Calculated properties

We ran GGA-PBEsol on Sr₂ZrTiO₆ (P4/mmm, No. 123) and found that its lattice constant a is 5.661 Å, its lattice constant c is 4.035 Å, its density is 5.270 g/cm³, its mean distance to the nearest neighbour is 2.142 Å and its shortest distance from Ti to another atom is 1.942 Å. When Y₃Sc₂AlN₆ (P3m1, No. 156) is calculated with GGA-PBE, the lattice constant a is 3.300 Å, the lattice constant c is 16.05 Å, the density is 5.130 g/cm³, the mean distance to the nearest neighbour is 2.305 Å, the shortest distance from Y to its first shell of neighbours is 2.384 Å and the longest distance from Y to its first shell of neighbours is 2.399 Å. We ran r²SCAN on ζ′-Au₅Sn (under biaxial strain of +0.75% in the (0001) plane) (remark: doubtful: the k-mesh, or the interpolation on it, may be too coarse) and found that its lattice constant a is 5.156 Å, its lattice constant c is 14.48 Å, its density is 16.49 g/cm³, its mean distance to the nearest neighbour is 2.937 Å, its shortest distance from Sn to its first shell of neighbours is 2.971 Å and its longest distance from Sn to its first shell of neighbours is 2.977 Å. In the lab, unstrained Au5Sn (ζ', R32) shows a density of 16300 kg/m³, or 16.3 g/cm³. In the lab, unstrained Au5Sn (R32) shows a = 5.092, c = 14.333 Å (diffraction). When W3MoO12 (P4mm) (at 8 GPa) is calculated with GGA-PBEsol, the lattice constant a is 7.415 Å, the lattice constant c is 3.869 Å, the density is 6.552 g/cm³, the longest distance from Mo to its first shell of neighbours is 1.870 Å and the change in volume is -4.353 %. We ran GGA-PBE on InGaNAs (R3m, No. 160) (at 8 gigapascals) and found that its lattice constant a is 3.707 Å, its lattice constant c is 18.29 Å, its density is 6.262 g/cm³, its mean distance to the nearest neighbour is 2.110 Å, its shortest distance from As to its first shell of neighbours is 2.353 Å and its longest distance from As to its first shell of neighbours is 2.583 Å. When ScVSn2 (Pmn21) (spins alternating (001) planes) is calculated with GGA-PBEsol, the lattice constant a is 4.312 Å, the lattice constant b is 6.999 Å, the lattice constant c is 5.453 Å, the density is 6.726 g/cm³ and the mean distance to the nearest neighbour is 2.764 Å. When wurtzite CuCl (under biaxial strain of +3% in the (0001) plane) is calculated with GGA-PBEsol, the lattice constant a is 3.831 Å, the lattice constant c is 6.001 Å, the density is 4.311 g/cm³, the mean distance to the nearest neighbour is 2.315 Å, the shortest distance from Cl to its first shell of neighbours is 2.315 Å and the longest distance from Cl to its first shell of neighbours is 2.316 Å. Experimentally, unstrained CuCl (P63mc) has a = 3.91, c = 6.42 Å (high-temperature form, above 412 C). Experimentally, unstrained CuCl (phase not stated) has a density of 4.14 g/cm³ (cubic crystals). When PtNi₃GeSi₃ (Pm, No. 6) (+1.2% [010] uniaxial strain) is calculated with GGA-PBEsol, the lattice constant a is 5.220 Å, the lattice constant b is 3.486 Å, the lattice constant c is 5.711 Å, the density is 8.435 g/cm³, the mean distance to the nearest neighbour is 2.318 Å and the shortest distance from Pt to its first shell of neighbours is 2.364 Å. When Hf₂ZrNbN₄ (Cmmm, No. 65) is calculated with GGA-PBEsol, the lattice constant a is 6.337 Å, the lattice constant b is 8.973 Å, the lattice constant c is 3.169 Å, the density is 11.01 g/cm³ and the mean distance to the nearest neighbour is 2.238 Å. When Lu₅Cr₆In₁₁ (Amm2, No. 38) is calculated with GGA-PBE, the lattice constant a is 4.487 Å, the lattice constant b is 14.86 Å and the lattice constant c is 14.83 Å. When InGaNSb (Pmc21) (+1% uniaxial strain along [001]) is calculated with r²SCAN, the lattice constant a is 3.972 Å, the lattice constant b is 6.867 Å, the lattice constant c is 6.248 Å, the density is 6.242 g/cm³, the mean distance to the nearest neighbour is 2.210 Å and the shortest distance from Sb to its first shell of neighbours is 2.626 Å. We ran GGA-PBE on HfZr₃CN₃ (R3m, No. 160) and found that its lattice constant a is 3.260 Å, its lattice constant c is 32.00 Å, its density is 8.563 g/cm³, its mean distance to the nearest neighbour is 2.284 Å, its shortest distance from N to its first shell of neighbours is 2.261 Å and its longest distance from N to its first shell of neighbours is 2.368 Å.